First-principles data

formula  space group  functional  result  measured
C1b MnAuSb  -  BEEF-vdW  density of states within about 0.4 eV of the Fermi level 0.613 states/eV per atom; spin polarisation near the Fermi level -50.72 %; largest spin moment on one atom 4.221 μB; magnetocrystalline anisotropy (positive for an easy axis) 0.000 meV/atom; magnetocrystalline anisotropy per volume (positive for an easy axis) 0.000 MJ/m³; orbital moment of the most magnetic element 0.021 μB  ordered moment 4.2 μB (for Mn)
InTe  Fm-3m  r2SCAN+SOC  density of states within about 0.4 eV of the Fermi level 0.433 states/eV per atom  -